* Te-I: PBE lattice parameter c 5.953 angstrom, ρ 6.148 g cm⁻³; vs experiment: a = 4.45, c = 5.88 Å (A8), density = 6.24 g/cm³ (hexagonal (trigonal symmetry), 298 K)
* SnSSe in #186, substitutional Sb on the Se site (Sb_Se), 25% Sb-doped, at a (0001) biaxial strain of +1.6% (ordered structure's axes): PBE+D3(BJ) (remark: doubtful) lattice parameter c 11.60 angstrom
* rutile SnO2, substitutional Bi on the Sn site (Bi_Sn), +3% (001) epitaxial strain, dopant fraction 1/8: LDA (remark: doubtful) lattice parameter c 3.167 angstrom
* LuNaO2 in #141: PBE (remark: doubtful) lattice parameter c 9.979 angstrom
* Hf5TaCN5 in #156, substitutional P on the C site (P_C), 1 of 4 replaced: r²SCAN (remark: doubtful: the cells may differ in a second way, such as a distortion that only some of them made, so their differences needn't come from the stated change) lattice parameter c 15.69 angstrom
* AlIn2As2Sb in #44, substitutional Sn on the In site (Sn_In) (next to 4 As), 1 of 10 replaced: PBEsol (remark: doubtful) lattice parameter c 18.37 angstrom
* Pb2FeNbO6 in Pmm2, N substituting for O (next to 2 Nb), 16.7% N: PBEsol (remark: not the ground state; doubtful) lattice parameter c 4.108 angstrom
* shandite-type Tl2Ni3S2, substitutional Cl on the S site (Cl_S), x_Cl = 25%: PBEsol (remark: doubtful) lattice parameter c 13.79 angstrom
* hcp Li in P63/mmc: PBE (remark: doubtful) lattice parameter c 5.024 angstrom; vs experiment: a = 3.111, c = 5.093 Å (78 K, diffraction)
* FeLiO2 in #141, substitutional Zn on the Fe site (Zn_Fe), 1 of 8 replaced: PBEsol (remark: doubtful) lattice parameter c 8.170 angstrom
* NbAsO5 in #129: r²SCAN (remark: doubtful) lattice parameter c 4.068 angstrom
* WN in #186: LDA (remark: doubtful) lattice parameter c 6.326 angstrom, average distance from each atom to its closest neighbor 1.966 angstrom, closest atom–atom distance 1.966 angstrom